| Crystal | Symmetry | experiment | Theory | Remark | Bulk modulus [GPa] |
|---|---|---|---|---|---|
| AlTa$_4$Ge | I422 | - | PET-MAD-S 1.6 (machine-learned potential) | - | 173 |
| NiPtZr$_2$Ge$_2$ | R3m | - | CAM-B3LYP | - | 159 |
| Rb$_2$Te$_5$ | C2/m | - | PET-OMAD-S (machine-learned potential) | - | 18 |
| Ge4SSeTe2 | R-3m | - | GGA-PBEsol | - | 62 |
| InCuS$_2$ | R3m | InCuS2 (I-42d): bulk modulus = 75 GPa | r²SCAN | - | 68 |
| Zn5Se3Te2 | R3m | - | Stillinger-Weber (force field) | - | 78 |
| Ba2Cu2Cd2S5 | C2/m | - | PET-OMAD-S+D3(BJ) (machine-learned potential) | - | 45 |
| Sn$_2$ZrO$_6$ | P-31m | - | LDA | - | 207 |
| TaTi2N3 | P63mc | - | MACE-MPA-0 (machine-learned potential) | - | 225 |
| Hf3Ti5In2 | C2 | - | GGA-PBEsol | - | 112 |
| Hf2Sn | I4/mmm | - | GGA-PBEsol | - | 121 |
| AgCu$_3$ | P-6m2 | - | WC | - | 147 |
| ZrSi | Fm-3m | - | PET-OMAD-S (machine-learned potential) | - | 118 |
| Al$_2$TlMn | I4/mmm | - | HSE06 | not the ground state | 57 |
| Ga$_3$AlRb$_4$Si$_2$Ge$_2$ | Imm2 | - | PET-MAD-S 1.6 (machine-learned potential) | - | 33 |
| Ba$_2$CoI$_6$ | C2/m | - | rVV10 | - | 22 |
| RbKTe | F-43m | - | PET-OMAD-S (machine-learned potential) | - | 12 |
| TaV3P2 | I4mm | - | PET-OMat-S (machine-learned potential) | - | 207 |
| Cs4I3F | Pm-3m | - | GGA-PBEsol | - | 11 |
| Al$_2$InLuO$_6$ | P-3m1 | - | GGA-PBEsol | - | 194 |
| GaCuPt$_2$ | Cmmm | - | PET-MAD-S 1.6 (machine-learned potential) | - | 187 |
| IrRbS$_2$ | P-3m1 | - | PET-MAD-S 1.6 (machine-learned potential) | - | 70 |
| V$_2$Sr$_3$O$_6$ | I4/mmm | - | PET-OMat-S (machine-learned potential) | - | 105 |
| Zr$_3$HfN$_2$ | Amm2 | - | SevenNet-l3i5 (machine-learned potential) | - | 168 |
| In$_3$TeIS | P3m1 | - | SevenNet-l3i5 (machine-learned potential) | - | 23 |
| Tl2CdZnF6 | Fm-3m | - | PET-MAD-S 1.6 (machine-learned potential) | - | 77 |
| Co$_2$IrTi | P4/mmm | - | PET-OMat-S (machine-learned potential) | - | 214 |
| MnAlSn | I4mm | - | BEEF-vdW | - | 121 |
| NbTa$_2$Ge$_2$ | P4/mbm | - | r²SCAN | - | 198 |
| Sr$_2$NF | R-3m | - | PET-MAD-S 1.6 (machine-learned potential) | - | 57 |
| ScCuPtSn | F-43m | - | GGA-PBEsol | - | 139 |
| Al$_2$Se$_5$ | I4/m | - | GGA-PBEsol | - | 27 |